Computed values

formula; space group; system; theory; remark; result; experiment
InGa3P3As; Amm2; uniaxially strained by +0.5% along [001]; GFN1-xTB (tight binding); -; atomic volume 23.4 Å^3/atom; -
TiTaMoAl; F-43m; -; DFT-LDA; -; "polycrystalline P-wave velocity 5.280 km s⁻¹; isotropic aggregate V_S 2.353 km s⁻¹; Debye temperature Θ_D from the average sound velocity 316.3 K"; -
YNi3Ga2; Cmmm; -; PET-OMat-S (machine-learned potential); -; atomic volume 14.9 Å^3/atom; YNi3Ga2 (P6/mmm): volume = 14.99 Å³/atom (diffraction)
PbMnBr2I2; C2/m; in the PbCdBr2I2 lattice; DD-PBE0; -; largest atomic spin magnetic moment 4.641 μB; -
PtPdNi4; F-43m; on the lattice of MnPdNi4; DFT (PBEsol); -; "electronic DOS in a window of about ±0.2 eV centered on the Fermi energy 1.680 states/eV per atom; near-E_F spin polarization -70.69 %; largest atomic spin magnetic moment 0.681 μB"; -
YMoO3; Pnma; uniaxially strained by +1.2% along [001]; r²SCAN+D3(BJ)-ATM; not the ground state; largest atomic spin magnetic moment 1.905 μB; -
RbAlSi; P6_3/mmc; in the KAlSi lattice; DFT (PBEsol); -; computed band gap 0.24 eV; -
Ca3Ag2Al; P4/mmm; -; MACE-MPA-0 (machine-learned potential); -; ΔH_f -0.29 eV/atom; -
In4AlP3Sb2; Imm2; 4 GPa; HSE06 hybrid DFT; -; computed E_g^dir 0.983 eV; -
Mg2Zn4Se3Te3; P3m1; -; OFR2; -; direction-averaged hole mass m_h (harmonic mean) 0.373 m0; -
tetragonal Fe2B; I4/mcm; -; DFT-LDA; -; net magnetization 1.33 μB/atom; saturation moment per atom = 1.27 μB (0 K, absolute saturation)
fluorite-type MgF2; Fm-3m; -; optB88-vdW; -; atomic volume 10.3 Å^3/atom; MgF2 (P42/mnm): volume = 10.87 Å³/atom (diffraction)
ScAlN2; P-4m2; +2% (110) biaxial strain, out-of-plane dimension fixed; DD-RSH-CAM; -; computed band gap 3.93 eV; -
RuCuBi2O6; R3; 6 GPa; optPBE-vdW; not the ground state; "electronic DOS in a window of about ±0.2 eV centered on the Fermi energy 0.405 states/eV per atom; near-E_F spin polarization 0.87 %; largest atomic spin magnetic moment 1.428 μB"; -
SnGeSb2Te5; R3m; -; rVV10; -; "polycrystalline shear modulus in the Voigt-Reuss-Hill approximation 13.41 GPa; Hill-averaged Young's modulus 35.21 GPa; elastic stiffness c11 58.96 GPa; elastic stiffness c12 24.20 GPa; elastic stiffness c13 20.17 GPa; elastic stiffness c33 40.49 GPa"; -
ScInN2; C2/m; -; mBEEF; -; ΔH_f -0.91 eV/atom; -
Nb3VC2N2; Pmm2; -; PET-OMat-S (machine-learned potential); without LO-TO splitting; ω_max(Γ) 704 cm^-1; -
Zn2BrCl3; Fmm2; -; HSE06+D3(BJ); -; K_0 19 GPa; -
CuZnHgBS4; I-4; -; SevenNet-l3i5 (machine-learned potential); -; atomic volume 18.4 Å^3/atom; -
RaSrBr4; R-3m; (0001) biaxial strain, ε = +2%; r2SCAN meta-GGA; -; atomic volume 38.1 Å^3/atom; -
ZrTiSe4; C2/m; -; HSE06 hybrid DFT; -; computed E_g^dir 0.458 eV; -
BaBi2ZrO6; R-3; at 4.5 GPa; r2SCAN meta-GGA; -; "cell length a 6.322 Å; c 14.31 Å; ρ_calc 7.468 g/cm3; average nearest-neighbor distance ⟨d_NN⟩ 2.187 Å; shortest O nearest-neighbour distance 2.096 Å; distance from O to its farthest first-shell neighbor 2.096 Å"; -
AgAlTe2; I-42d; (110) biaxial strain, ε = +0.8%; HISS+SOC; -; computed E_g^dir 2.202 eV; unstrained AgAlTe2 (chalcopyrite, I-42d): band gap = 2.27 eV (direct)
BaMnAs; P4/nmm; in the BaMnP lattice; DFT (PBEsol); -; lowest optical phonon frequency at Γ (imaginary shown as negative) 64.39 cm^-1; -